First-principles data

Zn2MnPd2O8 [C2/m] was studied in r²SCAN, where its maximum sphere-projected spin moment equals 2.53 Bohr magnetons. Within r2SCAN+rVV10, RbCe2Se3 [P63/mmc, No. 194] is found to have a maximum sphere-projected spin moment of 1.06 Bohr magnetons. MnCr2TeO8 [Cmmm] was studied in r2SCAN+U, where its maximum sphere-projected spin moment equals 2.55 Bohr magnetons. Ba2YTi3O8 [P4/mmm] was studied in r2SCAN+U, where its maximum sphere-projected spin moment equals 0.45 Bohr magnetons. La3CuGe3 [Imm2, No. 44] was studied in r²SCAN, where its maximum sphere-projected spin moment equals 0.20 Bohr magnetons. Within r2SCAN+rVV10, Tl3CeSb2Te6 [C2/m, No. 12] is found to have a maximum sphere-projected spin moment of 1.05 Bohr magnetons. Within r2SCAN+U, K3V2MoO8 [P-3m1, No. 164] is found to have a maximum sphere-projected spin moment of 1.66 Bohr magnetons. LaCrZr2N4 [Cmcm, No. 63] was studied in r²SCAN, where its maximum sphere-projected spin moment equals 1.92 Bohr magnetons. Within r2SCAN+rVV10, FrCeCdSe3 [Cmcm, No. 63] is found to have a maximum sphere-projected spin moment of 1.02 Bohr magnetons and an E(best non-AM order) − E(best AM order) of -0.5 meV per magnetic atom. Within r²SCAN, V2CoRh5 [Pbam, No. 55] is found to have a maximum sphere-projected spin moment of 1.63 Bohr magnetons and an E(best non-AM order) − E(best AM order) of -24 meV per magnetic atom. Within r²SCAN, ZrMnSb [Pnma] is found to have a maximum sphere-projected spin moment of 3.58 Bohr magnetons, a splitting between spin-up and spin-down bands averaged over the top 1 eV of filled states of 0.050 eV, a splitting between spin-up and spin-down bands averaged over the bottom 1 eV of empty states of 0.067 eV, a maximum current spin polarization of 12 % and an E(best non-AM order) − E(best AM order) of 7.0 meV per magnetic atom. Within r²SCAN, Ti2Co3Zn2 [R-3m, No. 166] is found to have a maximum sphere-projected spin moment of 1.08 Bohr magnetons. Mn4Pd7Au [P-1, No. 2] was studied in r²SCAN, where its maximum sphere-projected spin moment equals 4.15 Bohr magnetons. TaCoNiGa [F-43m, No. 216] was studied in r²SCAN, where its maximum sphere-projected spin moment equals 1.35 Bohr magnetons. Within r²SCAN, Ba2SrRhO6 [C2/m] is found to have a maximum sphere-projected spin moment of 1.28 Bohr magnetons and an E(best non-AM order) − E(best AM order) of -0.7 meV per magnetic atom. Within r2SCAN+U, BaNi2V2O8 [R-3] is found to have a maximum sphere-projected spin moment of 1.68 Bohr magnetons. As measured, it has an ordered moment of 1.55 μB (for Ni, at 8 K, by neutron diffraction, on a powder). Within r²SCAN, La2FeN3 [C2/c, No. 15] is found to have a maximum sphere-projected spin moment of 2.92 Bohr magnetons and an E(best non-AM order) − E(best AM order) of -11 meV per magnetic atom. Cs2MnTe3 [Cmcm, No. 63] was studied in r2SCAN+rVV10, where its maximum sphere-projected spin moment equals 4.05 Bohr magnetons. murdochite-type Mg6MnO8 was studied in r2SCAN+U, where its maximum sphere-projected spin moment equals 2.64 Bohr magnetons. Sr3Mn2Cu2P4 [P-3m1] was studied in r²SCAN, where its maximum sphere-projected spin moment equals 3.86 Bohr magnetons. CoGa2S4 (cobalt thiogallate) [I-42m, No. 121] was studied in r²SCAN, where its maximum sphere-projected spin moment equals 2.32 Bohr magnetons. Within r2SCAN+rVV10, NiVTe5 [Cmcm] is found to have a maximum sphere-projected spin moment of 0.94 Bohr magnetons. Within r²SCAN, La2GaSi [P21/m, No. 11] is found to have a maximum sphere-projected spin moment of 0.18 Bohr magnetons. Within r²SCAN, Ti8Sn2Bi [C2/m, No. 12] is found to have a maximum sphere-projected spin moment of 1.03 Bohr magnetons.